With r²SCAN, we obtain for TiAl (P2/m) a formation enthalpy of -0.37 eV/atom. Measurements on TiAl (γ, P4/mmm) find a formation enthalpy of -75.32 kJ/mol (300 K).
With MS2, we obtain for low quartz (silica) a calculated electronic band gap of 6.10 eV. As measured, it has a band gap of 9.0 eV (quartz, approximate).
Calculations on Ba2CaNb3O9 (Cmmm, orthorhombic) (under uniaxial strain of +1% in the [100] direction) with GGA-PBEsol yield a d_max from Ba to its first coordination shell of 2.915 Å and a mean lateral strain ε_lat of -0.311 %.
With r2SCAN+rVV10, we obtain for MoNbSSe3 (P3m1, trigonal) (remark: doubtful: it includes the strain energy of another functional's geometry) a formation enthalpy of -0.90 eV/atom.
Calculations on BiSbSeTe2 (R3m, rhombohedral) (+1.5% isotropic strain within the (0001) plane) with PBE+D3(BJ) yield a lowest optical phonon frequency at Γ (imaginary shown as negative) of 44.85 cm⁻¹.
Calculations on In4AlGaSb6 (P3m1) (-2.4% biaxial strain in the (0001) plane, other dimensions held) with PET-MAD-S 1.6 (machine-learned potential) yield an energy relative to the unstrained structure of 13.37 meV per atom and a mean in-plane normal stress in the tension-positive convention of -2.820 GPa.
With PBE+D3(BJ), we obtain for Al4SSe3 (P3m1, trigonal) a CBM effective mass of 0.76 m_e.
With HSE03, we obtain for bismuth niobate (Cmmm, orthorhombic) (pressurized to 16 GPa) a calculated direct gap Eg,dir of 1.761 eV. Measurements on BiNbO4 (P-1) find an optical gap of 3.36 eV (at an unstated temperature, by diffuse reflectance, on a polycrystal).
With TPSS, we obtain for zinc blende magnesium selenide (F-43m, cubic) a volume per atom of 26.8 Å^3/atom.
Calculations on Al5Ti3 (Pmmm, orthorhombic) (+3% isotropic strain within the (001) plane) with r²SCAN yield a d_max from Ti to its first coordination shell of 2.938 Å and a lattice strain perpendicular to the (001) planes of -2.122 %.
Calculations on CNTa2Ti4 (P-3m1, trigonal) with GGA-PBE yield a volume per atom of 14.2 Å^3/atom.
With HSE06@PBE, we obtain for ZnAl2Se4 (I-4) (-2% uniaxial strain along [001]) a calculated electronic band gap of 3.00 eV. In the lab, ZnAl2Se4 (I-4) shows a band gap of 3.52 eV (at 13 K, by optical spectroscopy, on a single crystal).
With MACE-MPA-0 (machine-learned potential), we obtain for germanium dioxide (P6422, hexagonal) (lattice fixed to that of TiO2) a lowest optical phonon frequency at Γ (imaginary shown as negative) of 70.89 cm⁻¹.
With r2SCAN+D3(BJ)-ATM, we obtain for wurtzite indium arsenide a volume per atom of 28.2 Å^3/atom. As measured, InAs (F-43m) has a volume of 27.79 Å³/atom (diffraction).
With GGA-PBE, we obtain for BiNaO6Ru2 (Cmm2, orthorhombic) a formation enthalpy of -1.06 eV/atom.
With SevenNet-0 (machine-learned potential), we obtain for VZn3 (Pm-3m, cubic) (-4.5% isotropic strain within the (001) plane) (remark: without LO-TO splitting) a highest Γ-point phonon frequency of 237 cm⁻¹.